Lattice constant a, by material and method

### SmTlTe2 (R-3m)
| source | value | notes |
|---|---|---|
| GGA-PBEsol | 4.483 Å | calculated |
| experiment | 4.52 Å | α-NaFeO2 type |

### cubic Laves phase LaRu2
| source | value | notes |
|---|---|---|
| PBE+D3 | 7.627 Å | calculated |
| GGA-PBEsol | 7.599 Å | calculated |
| LAK | 7.907 Å | calculated |
| DFT-LDA | 7.543 Å | calculated |
| GGA-PBE | 7.711 Å | calculated |
| PBE0 | 7.649 Å | calculated |
| revTPSS | 7.622 Å | calculated |
| r²SCAN | 7.688 Å | calculated |
| experiment | 7.702 Å | experimental value quoted from Compton and Matthias |
| experiment | 7.71 Å | diffraction |

### TlSbO3 (R-3)
| source | value | notes |
|---|---|---|
| GGA-PBE | 5.406 Å | calculated |
| r²SCAN | 5.331 Å | calculated |
| GGA-PBEsol | 5.356 Å | calculated |
| experiment | 5.315 Å | powder, X-ray diffraction |

### kesterite Cu2NiSnSe4
| source | value | notes |
|---|---|---|
| GGA-PBEsol | 5.54 Å | calculated |
| experiment | 5.665 Å | powder X-ray diffraction |

### Hg-1223 (HgBa2Ca2Cu3O8)
| source | value | notes |
|---|---|---|
| GGA-PBE | 3.902 Å | calculated |
| GGA-PBEsol | 3.836 Å | calculated |
| experiment | 3.853 Å | tetragonal, Tc 133 K |
| experiment | 3.85 Å | Hg-1223, nominal formula, 6% occupied extra oxygen site |
| experiment | 3.86 Å | tetragonal, with unspecified excess oxygen |

### LaAlSi2 (P-3m1)
| source | value | notes |
|---|---|---|
| r²SCAN | 4.171 Å | calculated |
| GGA-PBEsol | 4.154 Å | calculated |
| experiment | 4.196 Å | diffraction |

### BaFe2P2O8 (R-3)
| source | value | notes |
|---|---|---|
| r²SCAN | 4.845 Å | calculated |
| experiment | 4.873 Å | 293 K |
| experiment | 4.869 Å | - |

### LiGaGe (P63mc)
| source | value | notes |
|---|---|---|
| GGA-PBEsol | 4.172 Å | calculated |
| experiment | 4.175 Å | hexagonal |

### Ruddlesden-Popper BaLa2Fe2O7
| source | value | notes |
|---|---|---|
| PBE+U | 3.979 Å | calculated |
| experiment | 3.95 Å | tetragonal, approximate value |

### DyFe4Si2 (P42/mnm)
| source | value | notes |
|---|---|---|
| GGA-PBEsol | 6.953 Å | calculated |
| experiment | 7.169 Å | single crystal, single-crystal X-ray diffraction |

### zinc-blende GaP
| source | value | notes |
|---|---|---|
| optB88-vdW | 5.506 Å | calculated |
| HSE | 5.465 Å | calculated |
| PBE0 | 5.462 Å | calculated |
| GGA-PBEsol | 5.437 Å | calculated |
| GGA-PBE | 5.505 Å | calculated |
| SCAN | 5.444 Å | calculated |
| DFT-LDA | 5.395 Å | calculated |
| LAK | 5.516 Å | calculated |
| experiment | 5.44 Å | zincblende, 298 K |

### SrH4N2 (I41/amd)
| source | value | notes |
|---|---|---|
| HSE | 5.477 Å | calculated |
| experiment | 5.451 Å | - |

### rhombohedral K2Sn2O3 (R-3m)
| source | value | notes |
|---|---|---|
| GGA-PBEsol | 6.025 Å | calculated |
| GGA-PBE | 6.141 Å | calculated |
| experiment | 6.001 Å | rhombohedral, X-ray diffraction |

### SmIr2Si2 (I4/mmm)
| source | value | notes |
|---|---|---|
| GGA-PBEsol | 4.061 Å | calculated |
| experiment | 4.067 Å | low-temperature phase, ThCr2Si2 type, 300 K, powder XRD |

### spinel Sc2MnS4
| source | value | notes |
|---|---|---|
| GGA-PBE | 10.6 Å | calculated |
| experiment | 10.613 Å | spinel, X-ray diffraction |
| experiment | 10.606 Å | diffraction |
| experiment | 10.621 Å | 295 K, X-ray powder diffraction |

### MgAlB4 (P6/mmm)
| source | value | notes |
|---|---|---|
| r²SCAN | 3.029 Å | calculated |
| experiment | 3.052 Å | powder XRD |
| experiment | 3.044 Å | 16 K, synchrotron X-ray powder diffraction |
| experiment | 3.047 Å | 298 K, synchrotron X-ray powder diffraction |